RuRh2Co2 [I4/mmm] / PET-OMat-S (machine-learned potential) (remark: without LO-TO splitting) / highest optical phonon frequency at Γ: 248 cm-1
SnGeSb2Te5 [Cm] / PBE (remark: without LO-TO splitting) / highest optical phonon frequency at Γ: 154 cm-1
MgScGaO4 [R3m] / PBEsol (remark: without LO-TO splitting) / highest optical phonon frequency at Γ: 664 cm-1
Fe2Ni3Al5 intermetallic [C2/m] / EAM (force field) (remark: without LO-TO splitting) / highest optical phonon frequency at Γ: 312 cm-1
ordered Cd0.8Hg0.2S [I-4m2] / Stillinger-Weber (force field) (remark: without LO-TO splitting) / highest optical phonon frequency at Γ: 381 cm-1
As1 Ga2 In1 P2 [Imm2] / PBE (remark: without LO-TO splitting) / highest optical phonon frequency at Γ: 349 cm-1
In3Ga2As5 [Cm] / PET-OMAD-S (machine-learned potential) (remark: without LO-TO splitting) / highest optical phonon frequency at Γ: 244 cm-1; vs observed: In0.6Ga0.4As (alloy, F-43m): highest zone-centre phonon = 255 cm⁻¹ (far-infrared reflectivity)
indium gallium selenide (InGaSe3) [R3m] / r²SCAN+rVV10 (remark: without LO-TO splitting) / highest optical phonon frequency at Γ: 291 cm-1
ordered Ga0.4Al0.6P0.8As0.2 [R3m] / PET-OMAD-S (machine-learned potential) (remark: without LO-TO splitting) / highest optical phonon frequency at Γ: 449 cm-1
C1 N2 Nb3 [P-6m2] / MACE-MPA-0 (machine-learned potential) (remark: without LO-TO splitting) / highest optical phonon frequency at Γ: 512 cm-1
ordered In0.4Ga0.2Al0.4P [R3m] / SevenNet-0 (machine-learned potential) (remark: without LO-TO splitting) / highest optical phonon frequency at Γ: 408 cm-1
Cl1 Li4 P1 [R-3m] / MACE-MPA-0+D3(BJ) (machine-learned potential) (remark: without LO-TO splitting) / highest optical phonon frequency at Γ: 468 cm-1
ordered GaP0.6As0.4 [R3m] / PBEsol (remark: without LO-TO splitting) / highest optical phonon frequency at Γ: 371 cm-1
YVRu2 intermetallic [P4/mmm] / SevenNet-0 (machine-learned potential) (remark: without LO-TO splitting) / highest optical phonon frequency at Γ: 268 cm-1
NbMo2 [Fmmm] / SevenNet-0 (machine-learned potential) (remark: without LO-TO splitting) / highest optical phonon frequency at Γ: 198 cm-1
Th2Cu [I4/mcm] / PBEsol (remark: without LO-TO splitting) / highest optical phonon frequency at Γ: 146 cm-1
Sr2ScVO6 [I4/m] / SevenNet-l3i5 (machine-learned potential) (remark: without LO-TO splitting) / highest optical phonon frequency at Γ: 759 cm-1
magnesium scandium platinum silicide (MgScPtSi) [P63mc] / PBEsol (remark: without LO-TO splitting) / highest optical phonon frequency at Γ: 343 cm-1
C2 Si1 W1 [P63mc] / PBEsol (remark: without LO-TO splitting) / highest optical phonon frequency at Γ: 777 cm-1
ordered Sn0.5Si1.5GeC [P3m1] / PBE (remark: without LO-TO splitting) / highest optical phonon frequency at Γ: 715 cm-1
S1 Sb2 Te2 [R3m] / PBE+D3(BJ) (remark: without LO-TO splitting) / highest optical phonon frequency at Γ: 210 cm-1
ScAlO3 [R3c] / rigid-ion Morse (force field) (remark: without LO-TO splitting) / highest optical phonon frequency at Γ: 827 cm-1
Zn5S4Te [I-4m2] / LDA (remark: without LO-TO splitting) / highest optical phonon frequency at Γ: 327 cm-1
InGaSe2 [R3m] / PET-OMAD-S+D3(BJ) (machine-learned potential) (remark: without LO-TO splitting) / highest optical phonon frequency at Γ: 269 cm-1
MgZn5O6 [P31m] / PBEsol (remark: without LO-TO splitting) / highest optical phonon frequency at Γ: 537 cm-1
TiVO4 [I-4m2] / CHGNet 0.3.0 (machine-learned potential) (remark: without LO-TO splitting) / highest optical phonon frequency at Γ: 473 cm-1
tungsten iridium oxide (WIrO4) [Cmmm] / PET-MAD-S 1.6 (machine-learned potential) (remark: without LO-TO splitting) / highest optical phonon frequency at Γ: 730 cm-1
ordered YSc0.5In0.5N2 [R-3m] / LDA (remark: without LO-TO splitting) / highest optical phonon frequency at Γ: 594 cm-1
tantalum niobium carbide (Ta5NbC6) [C2/m] / PET-OMAD-S (machine-learned potential) (remark: without LO-TO splitting) / highest optical phonon frequency at Γ: 696 cm-1
silver gallium oxide (AgGaO2) [P3m1] / MACE-MPA-0 (machine-learned potential) (remark: without LO-TO splitting) / highest optical phonon frequency at Γ: 713 cm-1; vs observed: AgGaO2 (3-layer polytype, R-3m): highest zone-centre phonon = 674 cm⁻¹ (powder, Raman)
Ge1 Sb2 Se1 Te3 [R3m] / LDA (remark: without LO-TO splitting) / highest optical phonon frequency at Γ: 189 cm-1
tungsten molybdenum silicide (W2MoSi6) [C222] / PET-OMAD-S+D3(BJ) (machine-learned potential) (remark: without LO-TO splitting) / highest optical phonon frequency at Γ: 432 cm-1